Simulation summary

Compound	Space group	Case	Theory	Remark	Magnetic moment [Bohr magnetons per atom]	experimental value
Fe8Co7Ni	P4/mmm	-1% biaxial strain in the (001) plane	GGA-PBE	-	2.23	-
Co3SrCs4F12	P1	-	PBE+U	-	0.15	-
RhSr2O4	I4/mmm	-	LAK	-	0.15	-
VWS2Se2	P3m1	-	r²SCAN+rVV10	-	0.16	-
Ti2MnO4 spinel	-	-	GGA-PBEsol	-	0.53	-
TaFeO4	F222	-	r²SCAN	-	0.00	-
V2Pb2O6F	P1	-	PBE+U	-	0.00	-
stannite-type SnMnCu2S4	-	-	r²SCAN+rVV10	-	0.62	saturation moment per atom 0.5875 μB (in a saturating field, 1.4 K, vibrating-sample magnetometry)
Fe3MnRb2F10	P-1	-	PBE+U	-	0.06	-
Ni3Co3Fe2	Fmmm	-3% uniaxial strain along [010]	GGA-PBEsol	-	1.48	-
D022 GaMn3	-	-	LDA	-	0.36	saturation moment per atom 0.1 μB (D0_22)
IrPtMnCo2Al5	Pm	-	LDA	-	0.07	-
PdCoGe	P4/nmm	on the lattice of IrPdGe	r²SCAN	-	0.33	-
Y2GdGe4	Cmcm	-	PBE+U	-	0.00	-
MnSe	Fm-3m	-	GGA-PBE	not the ground state	2.27	-
Sn2Co3S2	R-3m	spins alternating (0001) planes	GGA-PBEsol	-	0.00	Sn2Co3S2 (shandite, R-3m): saturation moment per atom 0.13 μB